Simulation summary

With r2SCAN+rVV10, we obtain for SrMgGe [#62] a density of 4.01 g/cm³, an energy above competing phases of 9 meV/atom and a cohesive energy of 3.25 eV/atom.

With HSE06+D3, we obtain for Cd3IBr5 [#8] a volume of 29.4 Å³ per atom.

Calculations on MnZr6I12 [#148] with r2SCAN+rVV10 yield a density of 5.52 g/cm³, an energy above competing phases of -20 meV/atom, a cohesive energy of 4.00 eV/atom and a states at Fermi level of 0.34 per eV per atom.

Calculations on NbCrGe [#189] with PBE yield a density of 8.13 g/cm³, an energy above competing phases of 40 meV/atom, a cohesive energy of 5.22 eV/atom and a states at Fermi level of 0.59 per eV per atom.

Calculations on Ba2BeSi3 [Imm2] with r2SCAN+rVV10 yield a density of 4.19 g/cm³, an energy above competing phases of 13 meV/atom, a cohesive energy of 4.23 eV/atom and a states at Fermi level of 0.31 per eV per atom.

With r2SCAN, from the optical spectrum, we obtain for Ca4Bi3Sb [#221] (wavelength: 550, thickness: 10) a plasma energy of the free electrons of 3.64 eV.

Calculations on tetragonal rutile SnO2 with G₀W₀@r2SCAN (with r2SCAN's spin-orbit coupling added) yield a computed least direct gap by G0W0 with spin-orbit coupling of 3.41 eV and a computed excess of the least direct gap over the band gap by G0W0 with spin-orbit coupling of 0.00 eV.

With HSE06, we obtain for Ba5CdC12O12N12 [#148] a computed band gap of 5.73 eV.

With isotropic Eliashberg theory in PBEsol, we obtain for PdPtAl2 [Fm-3m] a superconducting temperature by isotropic Eliashberg theory of 2.3 K.

Calculations on two-layer pseudowollastonite (CaSiO3) with HSE06, on the structure from r2SCAN, of the electrons alone, at long wavelengths yield a refractive index in HSE06 of 1.621 and a birefringence in HSE06 of 0.039. In experiments on it, the refractive index is 1.611 (pseudowollastonite, at 589 nm). In experiments on CaSiO3 (wollastonite, P-1), the size of the birefringence is 0.014 (at 589 nm, gamma minus alpha).

Calculations on UGa3 [Pm-3m] with r2SCAN yield a volume of 19.3 Å³ per atom. Measurements on it find a volume of 19.16 Å³/atom (diffraction).

With r2SCAN+rVV10, we obtain for MgMoO4 [#63] a formation energy of -2.51 eV per atom. In the lab, MgMoO4 (C2/m) shows a formation enthalpy of -1400.1 kJ/mol (298 K).